First-principles data

MnN (space group I4/mmm, No. 139), (100) in-plane biaxial strain of -2%
functional: HSE
DOS within ~0.4 eV of EF: 0.211 states/eV per atom
max. atomic spin moment ms: 3.483 μ_B
measured: unstrained MnN (theta-MnN, tetragonally distorted NaCl type, I4/mmm): ordered moment = 3.3 μB (for Mn, 300 K, neutron powder diffraction)